Computed values

LaYAl2O6 (#155); DFT-PBE; calculated min. direct gap: 4.593 eV
ordered Cd0.5Zn0.5Se (#156); DFT-PBE; calculated min. direct gap: 0.645 eV [experiment: Cd0.5Zn0.5Se (alloy, F-43m): band gap 2.1 eV (experimental value quoted from Adachi's 2009 compilation)]
GeBi2Sb2S7 (#156); r2SCAN+rVV10; calculated min. direct gap: 0.666 eV
ordered Ge0.5Sn0.5O2 (#115), lattice fixed to that of HfSnO4; GW (G₀W₀@PBE); calculated min. direct gap: 0.495 eV
cubic BaTiO3 (Pm-3m), started as Pm-3m; DFT-HSE06; calculated min. direct gap: 3.227 eV [experiment: band gap 3.41 eV (thermal gap from high-temperature equilibrium conductivity (above 600 C), conductivity minimum vs PO2)]
Cs2AgYCl6 (#225), uniaxial strain ε = +4.5% along [001]; DFT-r2SCAN; calculated min. direct gap: 4.385 eV
Mg2Cd2SeTe3 (#8); HSE06@PBE; calculated min. direct gap: 1.968 eV
Sr2CaTeO6 (#12); PBE0@PBE; calculated min. direct gap: 6.121 eV